{"formula": "GaAl2As2P", "sg": "Cm", "case": "+3.6% uniaxial strain along [100]", "xc": "r2SCAN+D3(BJ)", "electron band mass [m0]": 0.34}
{"formula": "A15 V₃Al", "xc": "DFT (PBEsol)", "magnetization M [Bohr magnetons per atom]": 0.15}
{"formula": "Ruddlesden-Popper Sr2SnO4", "sg": "I4/mmm", "case": "-2% biaxial strain in the (001) plane", "expt.": "unstrained Sr2SnO4 (Cmce): optical gap 4.6 eV (roughly, at an unstated temperature, by optical absorption)", "xc": "DFT (PBEsol)", "calculated band gap [eV]": 3.04}
{"formula": "Pd₅AlI₂", "case": "free-standing 2D crystal, in-plane uniaxial ε = +0.75%, ⊥ shortest lattice translation", "xc": "MACE-MPA-0 (machine-learned potential)", "ΔE vs. the undeformed cell [meV/atom]": 0.259, "uniaxial stress as force per unit width (positive for tension) [N/m]": 0.524}
{"formula": "aluminum orthotantalate", "sg": "Pbcn, orthorhombic", "xc": "DFT (PBEsol)", "static relative permittivity": 31.2}
{"formula": "Ru7Co", "sg": "Im-3m", "xc": "LDA (VWN)", "remark": "doubtful", "calculated band gap [eV]": 0.00}
{"formula": "Ti3V2N5", "sg": "R-3m", "xc": "r2SCAN meta-GGA", "formation energy [eV/atom]": -1.66}
{"formula": "wurtzite AlAs", "sg": "P63mc", "expt.": "AlAs (phase not stated): band gap 2.2 eV (at 0 or 4 K)", "xc": "rSCAN", "calculated band gap [eV]": 2.11}
{"formula": "PbZnTe2", "sg": "P-6m2", "case": "at 0.5 GPa", "xc": "PBE+D3(BJ)", "calculated Eg^dir [eV]": 0.570}
{"formula": "Mg₃CTe", "sg": "Pm3̄m, cubic", "case": "+1.6% equibiaxial strain in (001)", "xc": "DFT (PBEsol)", "ΔE vs. the undeformed cell [meV/atom]": 3.966, "mean in-plane normal stress in the tension-positive convention [GPa]": 2.194}
{"formula": "PbGe", "sg": "I4̄m2, tetragonal", "xc": "PET-MAD-S 1.6 (machine-learned potential)", "volume per atom [Å³ per atom]": 26.0}
{"formula": "HfTa2C2Si", "sg": "P-3m1", "case": "at 10 GPa", "xc": "r2SCAN meta-GGA", "relative volume change [%]": -4.086}
{"formula": "ScNbSi₂", "sg": "Pmn2₁, orthorhombic", "case": "+1.2% equibiaxial strain in (010)", "xc": "DFT (PBEsol)", "remark": "without LO-TO splitting", "highest-frequency Γ mode without LO–TO splitting [cm^-1]": 419}
{"formula": "SiGeO4", "sg": "Cmmm", "case": "-2.25% biaxial strain in the (001) plane", "xc": "DFT-LDA", "calculated band gap [eV]": 3.37}
{"formula": "YLuSi₂O₇", "sg": "C2, monoclinic", "case": "[001] axis strained uniaxially by +1.6%", "xc": "DFT (PBEsol)", "volume per atom [Å³ per atom]": 12.8}
{"formula": "SrIn₂SbP", "sg": "P6₃mc, hexagonal", "xc": "MACE-MPA-0 (machine-learned potential)", "shear modulus (VRH average) [GPa]": 19.58, "Hill-averaged Young's modulus [GPa]": 50.33, "c11 [GPa]": 63.58, "c12 [GPa]": 22.87, "c13 [GPa]": 29.67, "c33 [GPa]": 60.11}